DFT results

Crystal	Symmetry	Case	Method	Remark	Result	expt.
fct PtFe	-	biaxially strained by -0.8% in the (001) plane	WC	-	density of states within about 0.2 eV of the Fermi level 0.624 states/eV per atom; mean Fermi velocity 5.188 10⁵ m/s; spin polarisation near the Fermi level -33.93 %; largest spin moment on one atom 2.804 μB; energy relative to the unstrained cell 1.982 meV/atom; mean in-plane stress, positive in tension -3.033 GPa	PtFe (P4/mmm): ordered moment = 2.8 μB (for Fe, by neutron diffraction, on a bulk sample)
NbHfN2	P4/mmm, tetragonal	-	LAK	-	density of states within about 0.2 eV of the Fermi level 0.419 states/eV per atom	-
TiGeSi	C2/c	-	DFT-PBEsol	-	density of states within about 0.2 eV of the Fermi level 0.360 states/eV per atom	-
α-SnO	P4/nmm	-	PBEsol+D3	-	density of states within about 0.2 eV of the Fermi level 0.077 states/eV per atom	-
Cu2NiIr	P4mm, tetragonal	-	DFT-PBE	-	density of states within about 0.2 eV of the Fermi level 1.043 states/eV per atom; mean Fermi velocity 2.780 10⁵ m/s	-
Hf3NbN4	R-3m	-	DFT-PBE	-	density of states within about 0.2 eV of the Fermi level 0.342 states/eV per atom	-
GaBiPSb	Pmm2, orthorhombic	-	LDA (VWN)	-	density of states within about 0.2 eV of the Fermi level 0.387 states/eV per atom; mean Fermi velocity 5.245 10⁵ m/s	-
NbLuSe4	-	2D slab, +1.5% in-plane uniaxial strain perpendicular to the shortest lattice vector, other dimensions fixed	DFT-PBEsol	-	density of states within about 0.2 eV of the Fermi level 0.151 states/eV per atom; energy relative to the unstrained cell 1.745 meV/atom; uniaxial stress, positive in tension 0.873 N/m	-
epsilon-FeSi-type NiSi	-	-	BLYP	-	density of states within about 0.2 eV of the Fermi level 0.361 states/eV per atom; shear modulus (Hill average) 25.01 GPa; Young's modulus (Hill average) 71.11 GPa; elastic constant C11 162.9 GPa; elastic constant C12 144.5 GPa; elastic constant C44 47.53 GPa	NiSi (Pnma): Young's modulus = 132 GPa (average in polycrystalline thin film)
MnFeGe	P6_3/mmc, hexagonal	-	DFT-PBE	-	density of states within about 0.2 eV of the Fermi level 0.756 states/eV per atom; spin polarisation near the Fermi level -23.98 %; largest spin moment on one atom 2.288 μB	-
GeO2	Fm-3m	-	DFT (LDA)	doubtful	density of states within about 0.2 eV of the Fermi level 0.016 states/eV per atom; energy relative to the Fd-3m structure 362.0 meV/atom	-
AlCuAg	P3m1, trigonal	P = 6 GPa	DFT (LDA)	-	density of states within about 0.2 eV of the Fermi level 0.288 states/eV per atom; mean Fermi velocity 9.263 10⁵ m/s	-